| formula | space group | lab value | functional | result |
|---|---|---|---|---|
| orthorhombic Sc₂HfNiIr₂Al₃ | Amm2, no. 38 | - | r2SCAN | absorption cross section per particle volume (C_abs/V) for a small sphere immersed in water, 400 to 700 nm 14 μm²/μm³; absorption cross section per particle volume (C_abs/V) for a small sphere immersed in water, 700 to 1350 nm 5.7 μm²/μm³ |
| krauskopfite (BaSi₂O₄(OH)₂·2H₂O) | - | - | r2SCAN | electric field gradient Vzz at Ba 5.75 ×10²¹ V/m²; EFG asymmetry parameter η at the Ba site 0.37; unsigned quadrupole coupling constant (QCC) of Ba 32.8 MHz; frequency of the uppermost Ba NQR line 16.8 MHz |
| triclinic C₁₄H₁₃N₃OS | P1̄, no. 2 | - | r2SCAN+rVV10 | elastic tensor component C44 5.0 GPa; elastic tensor component C55 7.9 GPa; elastic tensor component C66 7.2 GPa; elastic tensor component C14 -2.8 GPa; elastic tensor component C15 1.2 GPa; elastic tensor component C16 -5.2 GPa |
| rhombohedral CsGa₇ | R3̄m, no. 166 | - | r2SCAN | ρλ product along the least favorable axis 213 ×10⁻¹⁶ Ω m² |
| BaTm2NiO5 | Pnma | - | r2SCAN+U | elastic tensor component C11 272 GPa; elastic tensor component C12 79.2 GPa; elastic tensor component C13 111 GPa; elastic tensor component C22 331 GPa; elastic tensor component C23 73.5 GPa; elastic tensor component C33 225 GPa |
| KLiCdO2 | C2/m | - | r2SCAN shifted to the HSE06 gap | principal index of refraction at λ = 589 nm with vibration direction 14° from c 1.83; refractive index nb at 589 nm 1.96; refractive index at 589 nm for light polarized at 24° to a 1.99 |
| Bi2Te2Se | P21/m | Bi2Te2Se (alloy, R-3m): bulk modulus = 38.3 GPa (synchrotron powder diffraction); Bi2Te2Se (kawazulite, R-3m): density = 8.08 g/cm³ (calculated from X-ray cell) | r2SCAN+rVV10 | modulus of elasticity in shear 10.7 GPa; E-modulus 29.1 GPa; lateral contraction ratio ν 0.36; D_calc 7.56 g/cc; bulk modulus 34.8 GPa; A^U 4.0 |
| tetragonal RaGd₂PdO₅ | P4/mbm, no. 127 | - | r2SCAN | Gd-projected spin moment magnitude from a calculation with spin-orbit coupling 6.82 Bohr magnetons |
| orthorhombic Tb₂Ni₃Si₅ | Ibam, no. 72 | - | r2SCAN | elastic tensor component C11 246 GPa; elastic tensor component C12 110 GPa; elastic tensor component C13 94.4 GPa; elastic tensor component C22 239 GPa; elastic tensor component C23 89.5 GPa; elastic tensor component C33 232 GPa |
| orthorhombic LiSr₂NH₂ | Pnma, no. 62 | - | r2SCAN | average Bader volume per Li atom 4.3 Å3; average Bader volume per Sr atom 19.8 Å3; average Bader volume per N atom 23.8 Å3; average Bader volume per H atom 16.4 Å3 |
| rhombohedral Ga₂Ti₅N₃ | R3̄m, no. 166 | - | r2SCAN | per-atom electron population of the occupied Ga(4s) states 1.2; occupied Ga 4s band center relative to the Fermi level -6.37 eV; per-atom electron population of the occupied Ga(4p) states 2.3; occupied Ga 4p band center relative to the Fermi level -3.02 eV; per-atom electron population of the occupied Ti(3d) states 2.7; occupied Ti 3d band center relative to the Fermi level -2.87 eV |
| GdFe2B2 | I4/mmm | - | r2SCAN | per-atom electron population of the occupied Gd(5d) states 2.2; occupied Gd 5d band center relative to the Fermi level -3.14 eV; per-atom electron population of the occupied Gd(4f) states 7.0; occupied Gd 4f band center relative to the Fermi level -4.80 eV; per-atom electron population of the occupied Fe(3d) states 6.7; occupied Fe 3d band center relative to the Fermi level -2.82 eV |